DFT results

At the PET-OMAD-S+D3(BJ) (machine-learned potential) level, InGa2N3 [Cm] (biaxially strained by -2% in the (100) plane) shows an E_strain of 11.23 meV/atom and an avg. in-plane stress (+ = tension) of -7.409 GPa.
At the DFT (PBE) level, Ti4AlSiC2 [Pm] (at 15 GPa) shows an average DOS within approximately ±0.2 eV of the Fermi level of 0.394 states/eV per atom.
According to TPSS, Pb2SSe [P3m1] has an electron effective mass m* of 0.30 m_0.
According to DFT (PBEsol), barium calcium tungstate [Fm-3m] (biaxially strained by +1.6% in the (001) plane) has an E_strain of 5.752 meV/atom and an avg. in-plane stress (+ = tension) of 4.025 GPa.
According to r2SCAN meta-GGA, MgZn2O3 [Imm2] (P = 5 GPa) has a longest O–neighbour distance in the first coordination sphere of 1.961 Å and a ΔV/V0 of -3.215 %.
At the DFT (PBEsol) level, potassium iodide [Fm-3m] (-1% uniaxial strain parallel to [110]) shows an E_strain of 0.160 meV/atom and a uniaxial stress σ (positive in tension) of -0.115 GPa.
According to DFT-LDA, CrCoAs [P4/nmm] (biaxially strained by +3% in the (001) plane) has an εzz (z normal to the (001) plane) of -1.888 %.
At the PET-OMat-S (machine-learned potential) level, Tl3AsS3 [R3m] shows an atomic volume of 29.2 Å^3/atom. Measurements on Tl3AsS3 (R3m) find a volume of 26.41 Å³/atom (diffraction).
According to DFT-LDA, PtIrGe2 [Pmc21] (biaxially strained by +1.6% in the (001) plane) has an average DOS within approximately ±0.2 eV of the Fermi level of 0.170 states/eV per atom.
At the DFT (PBE) level, CuNbO3 [R-3c] (remark: doubtful) shows a directionally averaged hole effective mass (harmonic mean) of 3.511 m_0.
At the r²SCAN+rVV10 level, W2S3Se [P3m1] shows a theoretical minimum direct band gap of 1.474 eV.
According to HSE06@PBE, h-BN [P63/mmc] (+1% biaxial strain in the (0001) plane) has a theoretical minimum direct band gap of 4.760 eV. Experimentally, BN (hexagonal (layered), P63/mmc) has a smallest direct gap of 6.42 eV (film, 300 K, photocurrent excitation spectroscopy).
According to DFT (PBE), Bi2FeAlO6 [R-3] (biaxially strained by +2% in the (0001) plane) has a largest single-site spin moment (m_max) of 3.976 Bohr magnetons, an E_strain of 8.683 meV/atom and an avg. in-plane stress (+ = tension) of 5.928 GPa.
According to DFT (PBE), LaGa2 [P6/mmm] has an average DOS within approximately ±0.2 eV of the Fermi level of 0.550 states/eV per atom and a Fermi velocity averaged over the Fermi surface of 4.552 10⁵ m/s.
At the PBE+D3(BJ) level, WMoTe4 [P21/m] (biaxially strained by -0.8% in the (001) plane) shows an average DOS within approximately ±0.4 eV of the Fermi level of 0.325 states/eV per atom, an E_strain of 1.574 meV/atom and an avg. in-plane stress (+ = tension) of -1.211 GPa.
According to rev-vdW-DF2, SnGe3Se4 [P-1] has an atomic volume of 24.5 Å^3/atom.
At the MACE-MPA-0 (machine-learned potential) level, Mn3Ni3Sn2 [Pm] shows a modulus of rigidity (Hill average) of 46.45 GPa, a Young's modulus (Voigt–Reuss–Hill average) of 121.5 GPa, a ν (Hill average) of 0.308, a longitudinal wave velocity of the polycrystalline aggregate of 4.454 km s⁻¹, a polycrystalline shear wave velocity of 2.348 km s⁻¹ and a Debye temperature ΘD from the average sound velocity of 322.4 K.
According to DFT (PBE), HfV3O8 [Cmmm] has an atomic volume of 10.6 Å^3/atom.
According to r2SCAN meta-GGA, HfSiN2O [Cc] has a ΔHf of -2.02 eV atom⁻¹.
According to DFT (PBEsol), SiGe [P63/mmc] has a ΔHf of 0.27 eV atom⁻¹.
According to PBE0, ScBiMn2O6 [R3] has a magnetic moment of 0.80 μ_B/atom.
At the SevenNet-0 (machine-learned potential) level, PdZrP2 [P4/nmm] (remark: without LO-TO splitting) shows an ω_max(Γ) of 279 cm-1.
According to DFT (PBE), Ni2AsSb [P-6m2] has an average DOS within approximately ±0.2 eV of the Fermi level of 0.519 states/eV per atom and a Fermi velocity averaged over the Fermi surface of 5.814 10⁵ m/s.
At the PET-OMAD-S (machine-learned potential) level, Hf2ZrTiO8 [Pmm2] (+3% uniaxial strain along [100]) shows an E_strain of 8.757 meV/atom and a uniaxial stress σ (positive in tension) of 7.215 GPa.
According to SevenNet-l3i5 (machine-learned potential), Li2GaAlO4 [C2/m] has a modulus of rigidity (Hill average) of 77.03 GPa, a Young's modulus (Voigt–Reuss–Hill average) of 194.2 GPa, a ν (Hill average) of 0.261, a longitudinal wave velocity of the polycrystalline aggregate of 7.590 km s⁻¹, a polycrystalline shear wave velocity of 4.317 km s⁻¹ and a Debye temperature ΘD from the average sound velocity of 692.9 K.
At the PET-OMat-S (machine-learned potential) level, AgCuNiSn [Pmm2] shows a lowest zone-center optical phonon frequency (negative if imaginary) of 49.33 cm-1.
According to PET-OMAD-S (machine-learned potential), YIn5N6 [P2/m] has a lowest zone-center optical phonon frequency (negative if imaginary) of 100.7 cm-1.
At the DFT-LDA level, CsYHgSe3 [Cmcm] (+1% biaxial strain in the (001) plane) shows an atomic volume of 29.7 Å^3/atom. Measurements on unstrained CsYHgSe3 (Cmcm) find a volume of 30.65 Å³/atom (153 K, diffraction).
At the PBE+U level, Ni5CdO8 [P1] shows a cell length a of 5.921 Å, a cell length b of 5.934 Å and a unit-cell parameter c of 5.943 Å.
At the DFT (PBE) level, silica [I41/amd] (-0.8% uniaxial strain parallel to [100]) shows an E_strain of 0.782 meV/atom and a uniaxial stress σ (positive in tension) of -3.217 GPa.
At the PBE+D3 level, Hg4ZnS5 [I-4m2] shows a ΔHf of -0.37 eV atom⁻¹.
According to r2SCAN meta-GGA, Ge3As4 [P63/m] has an atomic volume of 27.0 Å^3/atom.